## As₃Sb in #6, at 2 gigapascals
r2SCAN results
theoretical band gap E_g: 0.0 eV

## TaNbWC3 in P3m1
PET-OMAD-S (machine-learned potential) results
Voigt–Reuss–Hill shear modulus: 134.6 GPa
Young's modulus E in the Hill approximation: 352.8 GPa
second-order elastic constant C11: 483.6 GPa
second-order elastic constant C12: 199.7 GPa
second-order elastic constant C13: 250.6 GPa
second-order elastic constant C33: 426.5 GPa

## lutetium oxyiodide in #129, under biaxial strain of +1% in the (001) plane
PBE+D3(BJ) results
static dielectric constant ε_0: 16

## BiSbTe3, sheet
PBEsol results
ionisation energy: 5.1 eV

## rutile-type ZrO2 in P42/mnm
HSE06@PBE results
theoretical band gap E_g: 5.6 eV
lab value: ZrO2 (phase not stated): band gap = 5.8 eV

## La3AgGeS7 in P63, +2% biaxial strain in the (0001) plane
PBE results
conduction-band effective mass: 1.22 m_0

## ordered Sc₀.₅Ga₀.₅N in #156, under biaxial strain of +3% in the (112̄0) plane
PET-OMAD-S (machine-learned potential) results
energy difference ΔE with respect to the unstrained lattice: 17.88 meV atom⁻¹
mean biaxial stress (tension positive): 7.456 GPa

## 15R-silicon carbide in #160, under biaxial strain of -0.75% in the (0001) plane
GFN1-xTB (tight binding) results
atomic volume: 11 Å3/atom
lab value: unstrained SiC (P3m1): volume = 10.34 Å³/atom (diffraction)

## manganese aluminum telluride MnAl₂Te₄ in #121, shear strain of +1.8% between the [001] and [100] directions
PBE results
total magnetic moment per atom: 0.0 μB per atom

## barium gallium tantalum oxide Ba₂GaTaO₆ in #123
MACE-MPA-0 (machine-learned potential) results
remark: without LO-TO splitting
ω_max(Γ): 675 cm⁻¹

## titanium vanadium carbide Ti₅VC₄ in #164
PBEsol results
a-axis lattice constant: 3.024 Å
lattice parameter c: 14.82 Å
mass density: 4.789 g/cm^3
average nearest-neighbor distance: 2.062 Å

## Mo4SSeTe6 in Pm
rev-vdW-DF2 results
atomic volume: 24 Å3/atom

## lithium nickel chloride Li₆NiCl₈ in #225
MACE-MPA-0 (machine-learned potential) results
formation energy: -1.7 eV per atom

## distrontium iridium tetroxide in #139, at 4.5 gigapascals
PBE results
dilatation ΔV/V: -3.046 %

## ordered AlTe₀.₅Se₀.₂₅S₀.₂₅ in #156
r2SCAN+D4 results
theoretical band gap E_g: 1.2 eV

## CdZnO2 in P4/mmm
PBE+U+D3(BJ) results
remark: doubtful
average DOS within approximately ±0.2 eV of the Fermi level: 0.044 states/eV per atom

## iron cobalt gallium boride Fe₁₂Co₉Ga₂B₆ in #225
PBE results
maximum atom-resolved spin moment: 2.200 μB

## HgAu₂SiTe₄ in #121
PBEsol results
remark: without LO-TO splitting
ω_max(Γ): 324 cm⁻¹

## α-lithium aluminate in #166, under biaxial strain of +1.2% in the (0001) plane
PBE results
remark: without LO-TO splitting
ω_max(Γ): 690 cm⁻¹

## ordered PdGe₀.₃₇₅Si₀.₆₂₅ in #8
PET-OMat-S (machine-learned potential) results
remark: without LO-TO splitting
ω_max(Γ): 347 cm⁻¹

## Mn-Fe-Ni compound MnFe₂Ni₉ in #164, +1.5% uniaxial strain parallel to [112̄0]
PBEsol results
average DOS within approximately ±0.4 eV of the Fermi level: 0.831 states/eV per atom
spin polarization near the Fermi level: -33.84 %
maximum atom-resolved spin moment: 3.096 μB
energy difference ΔE with respect to the unstrained lattice: 2.092 meV atom⁻¹
uniaxial tensile stress (negative in compression): 4.005 GPa

## Rb-Au compound RbAu₅ in #191
PET-OMAD-S (machine-learned potential) results
formation energy: -0.1 eV per atom

## Ag₂KPS₄ in #121
LDA results
lowest zone-center optical phonon frequency (negative if imaginary): 13.77 cm⁻¹

## manganese palladium cadmium antimonide Mn₂PdCdSb₂ in #160, cell parameters taken from Mn₂NiCdSb₂
PBEsol results
average nearest-neighbor distance: 2.664 Å
average Pd-site bond length (8 nearest neighbors): 2.624 Å

## Gd-Cu-Zn compound Gd₂Cu₅Zn₂ in #166
PBE+U results
atomic volume: 17 Å3/atom

## VSTe in #164, cell parameters taken from MoSTe
LDA results
theoretical band gap E_g: 0.0 eV

## tin tungsten oxide SnWO₅ in #31, under biaxial strain of -3% in the (010) plane
r2SCAN results
d_max from Sn to its first coordination shell: 2.000 Å
strain perpendicular to the (010) plane: 1.222 %

## lanthanum copper oxyselenide in #129, under biaxial strain of -2.4% in the (001) plane
PBEsol results
theoretical band gap E_g: 1.4 eV
lab value: unstrained LaCuOSe (P4/nmm): band gap = 2.8 eV (powder, diffuse reflectance absorption edge)

## B1 barium selenide
r2SCAN results
a-axis lattice constant: 6.645 Å
mass density: 4.896 g/cm^3
average nearest-neighbor distance: 3.323 Å
lab value: a = 6.6 Å, density = 5.02 g/cm³ (cubic, 298 K)

## sodium cadmium iron fluoride NaCdFe₂F₉ in #15
PBE+U results
a-axis lattice constant: 7.503 Å
unit-cell edge length b: 11.99 Å
lattice parameter c: 7.605 Å
cell angle beta (conventional cell): 99.10 °

## CdCo3O4 in Cm
PBEsol results
remark: not the ground state
average Co-site bond length (4 nearest neighbors): 1.940 Å

## Fe-Pt-Ni compound FePtNi₆ in #63
PBEsol results
average DOS within approximately ±0.4 eV of the Fermi level: 1.183 states/eV per atom
spin polarization near the Fermi level: -51.99 %
maximum atom-resolved spin moment: 2.866 μB